Compound & Space group & measured & Theory & Remark & Result \\
\hline
InBr & Cmcm, no. 63 & smallest direct gap 2.33 eV (2 K, polarised reflection) & hybrid DFT (HSE06) & - & calculated minimum direct energy gap 1.58 eV \\
Rb2HfAs2 & Ibam, no. 72 & - & hybrid DFT (HSE06) & - & calculated minimum direct energy gap 1.29 eV \\
ordered Zr0.5Ti0.5O2 & P21212, no. 18 & Zr0.5Ti0.5O2 (alloy, Pbcn): band gap 3.65 eV (diffuse reflectance at room temperature) & hybrid DFT (HSE06) & - & calculated minimum direct energy gap 4.35 eV \\
PbGa2Br8 & C2/m, no. 12 & - & hybrid DFT (HSE06) & - & calculated minimum direct energy gap 4.21 eV \\
Li4HgP2 & R-3m & - & hybrid DFT (HSE06) & - & calculated minimum direct energy gap 2.19 eV \\
cubic perovskite SrSiO3 & - & - & hybrid DFT (HSE06) & - & calculated minimum direct energy gap 5.41 eV \\
Sr2CaWO6 & I4/m, no. 87 & Sr2CaWO6 (P21/c): optical gap 3.6 eV (at room temperature, from the onset of optical absorption) & hybrid DFT (HSE06) & - & calculated minimum direct energy gap 4.64 eV; mass per unit volume 5.95 g/cm³; energy above the convex hull of competing phases 19 meV/atom \\
KCrSnS4 & Pm, no. 6 & - & r2SCAN+rVV10 & - & calculated minimum direct energy gap 1.73 eV \\
KGe5As5P2 & C2/m & - & hybrid DFT (HSE06) & - & calculated minimum direct energy gap 1.31 eV \\
ZnNi(CN)4 & P4/nmm & - & hybrid DFT (HSE06) & - & calculated minimum direct energy gap 4.36 eV \\
PbO & I4/mmm, no. 139 & PbO (P4/nmm): smallest direct gap 2.84 eV (300 K, optical absorption); PbO (litharge, P4/nmm): density 9.334 g/cm³ (300 K, X-ray cell volume) & hybrid DFT (HSE06) & - & calculated minimum direct energy gap 2.87 eV; mass per unit volume 6.34 g/cm³; energy above the convex hull of competing phases 12 meV/atom \\
AgP2 & P21/c, no. 14 & density 5.01 g/cm³ & hybrid DFT (HSE06) & - & calculated minimum direct energy gap 1.39 eV; mass per unit volume 4.75 g/cm³; energy above the convex hull of competing phases 19 meV/atom \\
Rh2O3(II) & - & Rh2O3 (III, Pbca): band gap 1.2 eV & hybrid DFT (HSE06) & - & calculated minimum direct energy gap 2.54 eV \\
KUO3F & I4mm, no. 107 & - & hybrid DFT (HSE06) & - & calculated minimum direct energy gap 3.63 eV \\
MgTaO(PO4)F2 & Cmce & - & hybrid DFT (HSE06) & - & calculated minimum direct energy gap 5.39 eV; calculated electronic band gap Eg with SOC included 5.30 eV \\
Bi2Te3 & C2/m, no. 12 & Bi2Te3 (R-3m): smallest direct gap 0.18 eV & hybrid DFT (HSE06) & - & calculated minimum direct energy gap 0.74 eV \\
LiBeP & P4/nmm, no. 129 & density 1.98 g/cm³ (anti-PbFCl type) & hybrid DFT (HSE06) & - & calculated minimum direct energy gap 2.23 eV; mass per unit volume 2.02 g/cm³; energy above the convex hull of competing phases -131 meV/atom \\
rock-salt ZnO & Fm-3m, no. 225 & density 6.91 g/cm³ (rock salt); ZnO (P63mc): band gap 3.2 eV (bulk) & hybrid DFT (HSE06) & - & calculated minimum direct energy gap 3.92 eV; mass per unit volume 6.92 g/cm³; energy above the convex hull of competing phases 132 meV/atom \\
TlHoS2 & R-3m & - & hybrid DFT (HSE06) & 4f levels left out & calculated minimum direct energy gap 3.22 eV \\
Rb2TeI2Cl4 & P-1, no. 2 & - & r2SCAN+rVV10 & - & calculated minimum direct energy gap 2.11 eV \\
AgAuCl4 & C2/c & - & HSE06+D3 & - & calculated minimum direct energy gap 1.95 eV; mass per unit volume 5.14 g/cm³; energy above the convex hull of competing phases -45 meV/atom \\
W2Sb3O9(BO3) & P1, no. 1 & - & hybrid DFT (HSE06) & - & calculated minimum direct energy gap 3.42 eV \\
BaNbVO6 & Pc, no. 7 & - & DFT (r2SCAN) & - & calculated minimum direct energy gap 2.84 eV \\
avogadrite (KBF4) & Pnma & - & hybrid DFT (HSE06) & - & calculated minimum direct energy gap 10.86 eV \\
Ba2HfSnO6 & I4/mmm & - & hybrid DFT (HSE06) & - & calculated minimum direct energy gap 5.61 eV; calculated electronic band gap Eg with SOC included 5.57 eV; mass per unit volume 7.78 g/cm³; energy above the convex hull of competing phases -5 meV/atom \\
hexagonal GaTe & - & GaTe (P63/mmc): smallest direct gap 1.45 eV (film, optical transmission); GaTe (monoclinic, C2/m): density 5.44 g/cm³ & HSE06+D3 & - & calculated minimum direct energy gap 1.46 eV; mass per unit volume 5.68 g/cm³ \\
LiBe2AlTe4 & I-4, no. 82 & - & hybrid DFT (HSE06) & - & calculated minimum direct energy gap 2.70 eV \\
rock-salt CsH & Fm-3m, no. 225 & band gap 4.4 eV (at zero pressure) & r2SCAN+rVV10 & - & calculated minimum direct energy gap 2.55 eV \\
SrMg5Sb2As2 & P-3m1 & - & hybrid DFT (HSE06) & - & calculated minimum direct energy gap 1.85 eV \\
La2O2Se & P-3m1, no. 164 & - & hybrid DFT (HSE06) & - & calculated minimum direct energy gap 3.65 eV \\
Ba(N3)2 & I4/mmm & Ba(N3)2 (P21/m): density 3.22 g/cm³ & hybrid DFT (HSE06) & - & calculated minimum direct energy gap 4.57 eV; mass per unit volume 2.86 g/cm³; energy above the convex hull of competing phases 118 meV/atom \\
orthorhombic SiP2 & Pnma, no. 62 & smallest direct gap 2.26 eV (orthorhombic layered, polarisation-resolved reflectance contrast) & DFT (r2SCAN) & - & calculated minimum direct energy gap 1.62 eV \\